Simulation summary

Zr3Fe3N [Fd-3m]
functional: r2SCAN+SOC
magnetization due to electron spin: 0.61 T

MgMn4S8 [R-3m]
functional: r2SCAN+SOC
magnetization due to electron spin: 0.19 T

C12H12GdNaO12 [C222_1]
functional: r2SCAN+SOC
magnetization due to electron spin: 0.21 T

Fe6Al2B [Fm-3m]
functional: r2SCAN+SOC
magnetization due to electron spin: 1.59 T

TaFe4Ru [F-43m]
functional: r2SCAN+SOC
magnetization due to electron spin: 1.64 T

inverse Heusler Fe2RhGe
functional: r2SCAN+SOC
magnetization due to electron spin: 1.28 T

NbFe5 [F-43m]
functional: r2SCAN+SOC
magnetization due to electron spin: 1.74 T

NiMn2S4 [Fd-3m]
functional: r2SCAN+SOC
magnetization due to electron spin: 0.59 T

MnNiCuIn [F-43m]
functional: r2SCAN+SOC
magnetization due to electron spin: 0.89 T

C6H10GdN3O11P2 [C2/c]
functional: r2SCAN+SOC
magnetization due to electron spin: 0.24 T

FeRuIrGa [F-43m]
functional: r2SCAN+SOC
magnetization due to electron spin: 0.91 T

Rb2AgGdCl6 [Fm-3m]
functional: r2SCAN+SOC
magnetization due to electron spin: 0.27 T

YFe2GeSi [I4mm]
functional: r2SCAN+SOC
magnetization due to electron spin: 0.75 T

CrPS [P2_13]
functional: r2SCAN+SOC
magnetization due to electron spin: 0.71 T

YMoFe [R-3m]
functional: r2SCAN+SOC
magnetization due to electron spin: 0.25 T

MgMn2Ga2 [P4/mbm]
functional: r2SCAN+SOC
magnetization due to electron spin: 1.00 T

MnFe3 [Fm-3m]
functional: r2SCAN+SOC
magnetization due to electron spin: 2.71 T

Fe2RhGa [F-43m]
functional: r2SCAN+SOC
magnetization due to electron spin: 1.28 T

Fe7Co [Im-3m]
functional: r2SCAN+SOC
magnetization due to electron spin: 2.52 T

Fe3Ge [Pm-3n]
functional: r2SCAN+SOC
magnetization due to electron spin: 1.89 T
lab value: Fe3Ge (hexagonal D0_19 (ε), P63/mmc): saturation moment per atom = 1.65 μB (0 K)

CaLa2NbO6 [R-3]
functional: r2SCAN+SOC
magnetization due to electron spin: 0.08 T

Cs3VOF5 [I4mm]
functional: r2SCAN+SOC
magnetization due to electron spin: 0.06 T

Co22B6Sb [Fm-3m]
functional: r2SCAN+SOC
magnetization due to electron spin: 1.34 T

half-Heusler MnPdSb
functional: r2SCAN+SOC
magnetization due to electron spin: 0.81 T
lab value: net moment = 1.32 μB/atom